Fe3Pd12Au (P4/mmm) by DFT-r2SCAN => volume 14.7 Å³/atom
Fe4GaSb12 (Im-3) by DFT-r2SCAN => volume 23.0 Å³/atom
ordered Sr₂.₅Ca₀.₅Zn₂ (P4/mmm, tetragonal) by DFT-r2SCAN => volume 33.1 Å³/atom
In₄Ca₉H (I4/m, tetragonal) by DFT-r2SCAN => volume 29.9 Å³/atom
C₂H₅AgN₂O₅ (P2₁, monoclinic) by r2SCAN+rVV10 => volume 9.1 Å³/atom [measured: volume = 9.49 Å³/atom (150 K, diffraction)]
Mo3SeCl7 (Cm) by r2SCAN+U+rVV10 => volume 23.1 Å³/atom
ordered Ba₀.₇₅Sr₀.₂₅Ag (Pmm2, orthorhombic) by DFT-r2SCAN => volume 35.3 Å³/atom
InY₂La (I4̄m2, tetragonal) by DFT-r2SCAN => volume 30.4 Å³/atom
U₂TlO₆ (Imma, orthorhombic) by r2SCAN+U => volume 19.7 Å³/atom
BaCa2EuSb2O (I4mm) by r2SCAN+rVV10 => volume 28.5 Å³/atom
Ge₂VO₆ (C2/c, monoclinic) by r2SCAN+U => volume 12.6 Å³/atom
CuCo₃Mg₂ (R3̄m, rhombohedral) by DFT-r2SCAN => volume 13.5 Å³/atom
C₆H₁₈MnN₄Se₃Sn (P1̄, triclinic) by r2SCAN+rVV10 => volume 10.5 Å³/atom
GaAuSc₂ (Fm3̄m, cubic) by DFT-r2SCAN => volume 19.2 Å³/atom
Sn₂InNi₃ (P6/mmm, hexagonal) by DFT-r2SCAN => volume 17.0 Å³/atom
ZrMo2 (P63/mmc) by DFT-r2SCAN => volume 18.3 Å³/atom [measured: ZrMo2 (Fd-3m): volume = 18.15 Å³/atom (diffraction)]
Ba2MnAu3Sb4 (P-4m2) by r2SCAN+rVV10 => volume 26.4 Å³/atom
CuAu-type PtNi by DFT-r2SCAN => volume 13.1 Å³/atom
Sn3Te3Se (P21/m) by r2SCAN+rVV10 => volume 30.9 Å³/atom
OsK₂O₄ (C2/m, monoclinic) by DFT-r2SCAN => volume 18.1 Å³/atom
W₃Ge (Pm3̄n, cubic) by DFT-r2SCAN => volume 15.3 Å³/atom
Ba₃AsP (P2₁/c, monoclinic) by r2SCAN+rVV10 => volume 37.1 Å³/atom
LiAgMgF4 (Imma) by DFT-r2SCAN => volume 12.5 Å³/atom
In₁₂Ag₆Ba (R3̄m, rhombohedral) by DFT-r2SCAN => volume 24.6 Å³/atom